crystal  space group  system  functional  remark  result  experimental value
intermetallic Nb8Cu2AlIn  P422, tetragonal  -  r²SCAN  -  density 8.111 g/cm³; mean distance to the nearest neighbour 2.626 Å; lattice constant a 6.346 Å; lattice constant c 5.145 Å; mean distance from In to its 10 nearest neighbours 2.764 Å; mean distance from Al to its 10 nearest neighbours 2.637 Å  -
Y2Ir2Li  Immm  -  HSE06  -  formation energy -0.7 eV per atom  -
K4Cu4SeS3  Imm2, orthorhombic  -  PET-MAD-S 1.6 (machine-learned potential)  -  shear modulus (Hill average) 27.62 GPa; Young's modulus (Hill average) 67.94 GPa; highest zone-centre vibration of the computed cell 317.1 cm⁻¹; energy of mixing from KCuSe and KCuS in the P63/mmc structure 5.532 meV/atom; Poisson's ratio (Hill average) 0.230; longitudinal speed of sound in a polycrystal 4.649 km/s  -
intermetallic HfRuIrAl  F-43m, cubic  -  MACE-MPA-0 (machine-learned potential)  -  formation energy -0.9 eV per atom  -
Cs2CoS2F  P-3m1  -  PBEsol  -  hole mass (harmonic mean over directions) 2.350 m_e; shear modulus (Hill average) 31.58 GPa; Young's modulus (Hill average) 80.08 GPa; elastic constant C11 106.7 GPa; elastic constant C12 33.55 GPa  -
indium bismuth oxide InBiO4  P2/c, monoclinic  under biaxial strain of +3% in the (001) plane  HSE06  -  calculated band gap 1.0 eV  -
palmierite (K2PbS2O8)  -  -  HSE06  -  volume 14 Å³ per atom  volume = 14.00 Å³/atom (diffraction)
Mg4CuGa  I422  -  PET-OMat-S (machine-learned potential)  -  lowest optical phonon at the zone centre (negative if imaginary) 118.0 cm⁻¹  -
intermetallic TiNbNi2Zn2  P-3m1, trigonal  uniaxially strained by +1% along [1-100]  PBEsol  -  volume 13 Å³ per atom  -
V2Au  P-1  -  HSE06  -  density of states within about 0.4 eV of the Fermi level 0.621 states/eV per atom  -
LiNaSO4  I-4, tetragonal  -  r2SCAN+D3(BJ)  without LO-TO splitting  highest zone-center phonon 1122 cm⁻¹  -
intermetallic Au3Al  P-6m2, hexagonal  -  SCAN  -  volume 17 Å³ per atom  -